First-principles data

crystal  symmetry  case  method  result  experiment
CsNO3  Pmmn  +2% biaxial strain in the (100) plane, other dimensions held  GGA-PBEsol  computed lowest direct band-gap energy E_dir 3.179 eV  -
orthorhombic ordered Sc0.75Ga0.25N  Cmmm  (010) plane strained biaxially by -1.5%  N12-SX  computed lowest direct band-gap energy E_dir 1.565 eV  -
orthorhombic Al2PAsO8  Cmmm  -  M06-SX  computed lowest direct band-gap energy E_dir 4.715 eV  -
tetragonal Sr2PtH4  I4/mmm  -  HSE06  computed lowest direct band-gap energy E_dir 1.877 eV  -
GeTiO4  Cmmm  -  r2SCAN+rVV10  computed lowest direct band-gap energy E_dir 1.690 eV  -
cubic ZrPtGe  F-43m  -  HSE06  computed lowest direct band-gap energy E_dir 2.491 eV; orientationally averaged effective hole mass (harmonic average) 0.364 m_e; G_VRH 71.71 GPa; E_VRH 187.8 GPa; elastic constant C11 235.7 GPa; elastic constant C12 128.0 GPa  -
triclinic Bi5SbWO12  P1  (010) plane strained biaxially by +3%  DD-PBE0  computed lowest direct band-gap energy E_dir 3.706 eV  -
monoclinic ScInAl2N4  C2/m  (001) plane strained biaxially by +2%  TPSSh  computed lowest direct band-gap energy E_dir 2.793 eV  -
Zn2SiGePAs3  P1  -  LDA  computed lowest direct band-gap energy E_dir 0.791 eV  -
monoclinic K2GaBiO4  P2/m  -  HISS+SOC  computed lowest direct band-gap energy E_dir 3.423 eV  -
orthorhombic Ca3GeO  Imma  (001) plane strained biaxially by +2.25%  r2SCAN+D3(BJ)  computed lowest direct band-gap energy E_dir 0.319 eV  unstrained Ca3GeO (Imma): band gap 0.8 eV (powder, diffuse reflectance)
hexagonal Mg2NCl  P63/mmc  -  HSE06  computed lowest direct band-gap energy E_dir 3.684 eV  -
rhombohedral ordered AlP0.25As0.75  R3m  (0001) plane strained biaxially by +2%  r²SCAN  computed lowest direct band-gap energy E_dir 2.198 eV  -
rhombohedral LaSc3O6  R-3  -  PBEsol0+SOC  computed lowest direct band-gap energy E_dir 6.448 eV  -
hexagonal LiO  P-62m  P = 3 GPa  M11  computed lowest direct band-gap energy E_dir 11.07 eV  LiO (P63/mmc) at ambient pressure: optical gap 3.0 eV (powder, 295 K, UV/Vis diffuse reflectance)
tetragonal In5GaSb6  P-4m2  -  LAK  computed lowest direct band-gap energy E_dir 0.233 eV  -
tetragonal LiGaS2  I-42d  -  r2SCAN+SOC  computed lowest direct band-gap energy E_dir 3.620 eV  LiGaS2 (Pna21): band gap 3.93 eV (300 K, optical absorption)
In3AlP3As  R3m  -  GGA-PBEsol  computed lowest direct band-gap energy E_dir 0.544 eV  -
Na4H2ClBr  P2/m  at 6 GPa  BLYP  computed lowest direct band-gap energy E_dir 4.322 eV  -
rhombohedral SiP  R3m  under uniaxial strain of +2% in the [1-100] direction  M06-SX  computed lowest direct band-gap energy E_dir 2.550 eV  unstrained SiP (Cmc21): band gap 1.71 eV
NiAs-type MgSe  P63/mmc  -  mBJ  computed lowest direct band-gap energy E_dir 3.578 eV  MgSe (zincblende, F-43m): band gap 4.0 eV
monoclinic LaSc2In2N5  C2/m  -  HSE06  computed lowest direct band-gap energy E_dir 2.549 eV  -
MgBePb2As4  I-4  -  HSE06  computed lowest direct band-gap energy E_dir 0.378 eV; orientationally averaged effective hole mass (harmonic average) 0.091 m_e  -
trigonal CdZn3Se3Te  P3m1  uniaxial [11-20] strain of +1.5%, laterally clamped  B1WC  computed lowest direct band-gap energy E_dir 0.639 eV  -
rhombohedral Pb3CdSnS5  R3m  under uniaxial strain of -1% in the [0001] direction  r2SCAN+rVV10  computed lowest direct band-gap energy E_dir 0.497 eV  -
Ca3Nb2O8  R-3m  -  GW (G₀W₀@HSE06)  computed lowest direct band-gap energy E_dir 6.302 eV  -
SrTeF6  Fm-3m  -  HSE06  computed lowest direct band-gap energy E_dir 5.693 eV  -
Mg2HgSTe2  Imm2  -  HISS  computed lowest direct band-gap energy E_dir 2.132 eV; orientationally averaged effective hole mass (harmonic average) 0.392 m_e  -
triclinic In2AlGa3P6  P1  -  PBE0  computed lowest direct band-gap energy E_dir 2.981 eV  -
Sn2PbSiO8  Cmm2  -  r²SCAN  computed lowest direct band-gap energy E_dir 1.042 eV  -
rhombohedral Y2CBr2  R-3m  [11-20]–[0001] shear strain: +3.6%  HSE06+D3  computed lowest direct band-gap energy E_dir 1.700 eV; total energy per atom referenced to zero strain 0.385 meV/atom; τ_shear 0.164 GPa  -
Li5PS  P4/mmm  -  SCAN  computed lowest direct band-gap energy E_dir 2.538 eV  -